First-principles data

## AlPt2La in R-3m
hybrid DFT (HSE06) results
elastic constant C13: 80.04 GPa
elastic constant C33: 132.1 GPa
elastic constant C44: 29.80 GPa
Poisson's ratio (Hill average): 0.347
longitudinal speed of sound in a polycrystal: 3.771 km/s
transverse speed of sound in a polycrystal: 1.827 km/s

## L12 SnPt3, under biaxial strain of +0.5% in the (111) plane
vdW-DF-C09 results
volume: 16.4 Å³ per atom
measured: unstrained SnPt3 (Pm-3m): volume = 16.00 Å³/atom (diffraction)

## AgFr2AsCl6 in Fm-3m, under biaxial strain of +2.4% in the (001) plane
PET-MAD-S 1.6+D3(BJ) (machine-learned potential) results
energy relative to the unstrained cell: 6.090 meV/atom
mean in-plane stress, positive in tension: 1.370 GPa

## CdZnMg4O6 in C2/m
SevenNet-0+D3(BJ) (machine-learned potential) results
shear modulus (Hill average): 72.66 GPa
Young's modulus (Hill average): 187.8 GPa
highest zone-centre vibration of the computed cell: 618.5 cm⁻¹
energy of mixing from Mg2CdO3 and Mg2ZnO3 in the P-3m1 structure: 16.09 meV/atom
Poisson's ratio (Hill average): 0.292
longitudinal speed of sound in a polycrystal: 6.991 km/s

## Ba2FeAuN in P4/mmm
SevenNet-0 (machine-learned potential) results
formation energy: -0.46 eV per atom

## AgCOBr in Pmn2_1
HSE06+D3 results
calculated smallest direct gap: 4.257 eV

## Ag2Se in P-3m1
SevenNet-0 (machine-learned potential) results
volume: 20.9 Å³ per atom
measured: Ag2Se (P212121): volume = 19.80 Å³/atom (diffraction)

## Ru2Si3 in P6_3/mmc
DFT (r2SCAN) results
formation energy: -0.30 eV per atom

## CoRh2Pt in I-4m2
RPA@PBEsol results
remark: doubtful: it includes the strain energy of another functional's geometry
formation energy: -0.04 eV per atom

## AlInCu2SeS3 in P1
HISS results
calculated smallest direct gap: 2.574 eV
hole mass (harmonic mean over directions): 0.576 m_e

## CuNiHfSi2 in I-4m2
SG4 results
calculated band gap: 0.00 eV

## Al5Zn3 in Cmmm
PET-OMAD-S (machine-learned potential) results
volume: 15.5 Å³ per atom